Calculations on delafossite AgInO2 (R-3m) with LDA (VWN) yield a calculated band-gap energy of 0.25 eV. Measurements on AgInO2 (R-3m) find an optical gap of 2.1 eV (from a Tauc plot, at an unstated temperature, by diffuse reflectance, on a powder). Calculations on Y3ZnN (P4/mmm) with SCAN+rVV10 yield a calculated band-gap energy of 0.00 eV. Calculations on Rb2CaF2I2 (I4/mmm) with DD-r2SCANH yield a calculated band-gap energy of 6.71 eV. With DFT-LDA, we obtain for C10H6Br2N4 (P-1) a calculated band-gap energy of 1.45 eV. Calculations on chlorine azide (N3Cl) (Cmc21) (at p = 1 GPa) with HSE06+D3 yield a calculated band-gap energy of 3.77 eV. With DFT (PBEsol), we obtain for Fe2AlGe (Fmm2) (alternating spin-up and spin-down (001) planes) a calculated band-gap energy of 0.00 eV. With DFT (PBEsol), we obtain for Ba2CaTaS6 (C2/m) a calculated band-gap energy of 0.00 eV. With HSE06 hybrid DFT, we obtain for semseyite (Pb9Sb8S21) (strained +3.38% in shear between [100] and [010]) a calculated band-gap energy of 2.16 eV. As measured, unstrained Pb9Sb8S21 (C2/c) has a band gap of 1.5 eV (powder, diffuse reflectance absorption edge).